First-principles data

Formula & Symmetry & System & Method & Remark & Result & experimental value \\
\hline
Bi2InSbTe6 & - & 2D sheet & rSCAN & doubtful & ionization potential 5.4 eV & - \\
cubic InAlAs2 & F-43m & - & MACE-MPA-0+D3(BJ) (machine-learned potential) & - & formation energy -0.3 eV per atom & - \\
rock-salt germanium selenide & - & - & SCAN & - & volume 22 Å³ per atom & GeSe (Pnma): volume 22.57 Å³/atom (diffraction) \\
hexagonal TmCo3Ag2 & P6/mmm & - & PET-OMat-S (machine-learned potential) & - & lowest optical phonon at the zone centre (negative if imaginary) -45.38 cm⁻¹ & - \\
trigonal In6As5N & P31m & - & r2SCAN & - & theoretical band gap 0.0 eV & - \\
tetragonal Ga2AsBi & P-4m2 & - & PBE & - & lowest optical phonon at the zone centre (negative if imaginary) 48.89 cm⁻¹ & - \\
tetragonal ScAlO3 (scandium aluminate) & I4/mcm & - & MACE-MPA-0+D3(BJ) (machine-learned potential) & without LO-TO splitting & highest zone-center phonon frequency 907 cm⁻¹ & - \\
cubic In3BP4 & P-43m & 1.5 GPa & HSE06@PBE & - & theoretical band gap 1.1 eV & - \\
LiNbO3-type lithium tantalate & - & under uniaxial strain of -1.6% in the [0001] direction & PET-OMat-S (machine-learned potential) & - & volume 11 Å³ per atom & unstrained LiTaO3 (R3c): volume 10.56 Å³/atom (diffraction) \\
hexagonal ZnTe (zinc telluride) & P6422 & - & HSE06@PBE & - & theoretical band gap 1.0 eV & ZnTe (zincblende, F-43m): band gap 2.3 eV \\
rhombohedral PbSiSb2 & R3m & - & PET-OMat-S (machine-learned potential) & - & volume 35 Å³ per atom & - \\
orthorhombic Ba2In2O5 (barium indate) & Ima2 & under uniaxial strain of +1% in the [001] direction & PBE & - & volume 18 Å³ per atom & unstrained Ba2In2O5 (Ima2): volume 16.97 Å³/atom (diffraction) \\
tetragonal In3PAs2 & I-4m2 & +1.5% (001) biaxial strain & PBEsol & - & lattice constant a 4.326 Å; lattice constant c 17.71 Å; density 5.265 g/cm³; mean distance to the nearest neighbour 2.609 Å; shortest distance from As to its first shell of neighbours 2.637 Å; longest distance from As to its first shell of neighbours 2.638 Å & - \\
monoclinic Co3RuSiGe & Pm & - & PBE & - & density of states within about 0.4 eV of the Fermi level 1.033 states/eV per atom; spin polarisation near the Fermi level -8.78 %; largest spin moment on one atom 0.634 μB & - \\
trigonal In3AlN2P2 & P3m1 & - & PBEsol & - & density 5.137 g/cm³; mean distance to the nearest neighbour 2.203 Å; lattice constant a 3.730 Å; lattice constant c 12.38 Å; mean distance from the In site to its first shell of neighbours 2.335 Å & - \\
monoclinic LaLuTa2O8 & P2 & - & PBE & - & hole mass (harmonic mean over directions) 3.836 m_e & - \\
1T-hafnium diselenide & - & - & LDA & doubtful: the gap is so narrow that the bands may be crossed or inverted & theoretical band gap 0.1 eV & band gap 1.13 eV \\
AlN & P63/mmc & - & GW (G0W0@PBE) & - & theoretical smallest direct gap 6.775 eV & AlN (F-43m): smallest direct gap 5.93 eV (film, spectroscopic ellipsometry) \\
hexagonal AlP (aluminum phosphide) & P-6m2 & - & LDA & - & formation energy -0.2 eV per atom & AlP (F-43m): formation enthalpy -166.5 kJ/mol (single crystal, 298 K) \\
monoclinic TiPtS4 & P2/m & cell parameters taken from ZrPtS4 & PBE & doubtful: the gap is so narrow that the bands may be inverted & hole mass (harmonic mean over directions) 0.586 m_e & - \\
trigonal In2GaPSb2 & P3m1 & - & PET-OMat-S (machine-learned potential) & without LO-TO splitting & highest zone-center phonon frequency 288 cm⁻¹ & - \\
LiNbO3 & R3m & - & PBE & - & formation energy -2.5 eV per atom & LiNbO3 (R3c): formation enthalpy -1338 kJ/mol \\
tetragonal Sn5SSeTe3 & I4mm & +1% (110) biaxial strain & PBE & - & energy relative to the unstrained cell 1.577 meV/atom; mean in-plane stress, positive in tension 0.814 GPa & - \\
orthorhombic InGaN2 & Pmc21 & under uniaxial strain of -1% in the [001] direction & PBE & - & theoretical band gap 0.4 eV & In0.5Ga0.5N (alloy, wurtzite, P63mc): band gap 1.75 eV (film, 295 K, optical absorption) \\
monoclinic Cd3ZnS4 & Pm & - & r2SCAN & - & mean electron effective mass 0.17 electron masses & - \\
orthorhombic MgZn3O4 & Amm2 & -3% axial strain along [010] at fixed cross-section & rigid-ion Morse (force field) & - & energy relative to the unstrained cell 6.235 meV/atom; uniaxial stress, positive in tension -5.507 GPa & - \\
tetragonal PbSnZr2O6 & P4/mmm & - & PBEsol & - & formation energy -2.5 eV per atom & - \\
tetragonal BaSrHf2O6 & P4/mmm & 2.5 GPa & PBEsol & - & volume 14 Å³ per atom & - \\
monoclinic TiMoTe4 & P21/m & - & PBE+D3(BJ) & - & shortest distance from Te to its first shell of neighbours 2.687 Å; longest distance from Te to its first shell of neighbours 2.815 Å & - \\
rhombohedral Ti4TaC5 & R-3m & - & LAK & doubtful: it includes the strain energy of another functional's geometry & formation energy -0.9 eV per atom & - \\
Cu4CoPtNi2 & P4/mmm & - & PBE & - & density of states within about 0.2 eV of the Fermi level 1.158 states/eV per atom; spin polarisation near the Fermi level -61.90 %; largest spin moment on one atom 1.689 μB & - \\
cubic Laves phase YIr2 & - & -1% (001) biaxial strain & MACE-MPA-0 (machine-learned potential) & - & energy relative to the unstrained cell 3.134 meV/atom; mean in-plane stress, positive in tension -2.797 GPa & - \\